DFT results

Calculations on Ca₂SnO₄ (Pnma) with PBEsol yield a volume of 15.4 Å³/atom. As measured, Ca2SnO4 (Pbam) has a volume of 13.02 Å³/atom (diffraction).

Calculations on CaCP₂ (R3̄m) with LDA yield a volume of 25.3 Å³/atom.

Calculations on Ba2SrSc (F-43m) with PBEsol yield a volume of 43.4 Å³/atom.

With PET-MAD-S 1.6 (machine-learned potential), we obtain for Al₇P₂As₃Sb₂ (R3m) a volume of 24.0 Å³/atom.

With CHGNet 0.3.0 (machine-learned potential), we obtain for BaSrMgMoO6 (F-43m) (at 10 GPa) a volume of 12.4 Å³/atom.

Calculations on KAu2 (Imma) with r2SCAN yield a volume of 25.3 Å³/atom. In the lab, KAu2 (P63/mmc) shows a volume of 22.34 Å³/atom (diffraction).

Calculations on Au₂Ni₃Sn₂ (R3̄m) with LDA yield a volume of 15.1 Å³/atom.

Calculations on BaAu₂P₄ (I4/mmm) with rMS-RPBEl yield a volume of 21.7 Å³/atom. Experiment gives BaAu2P4 (Fddd) a volume of 22.54 Å³/atom (293 K, diffraction).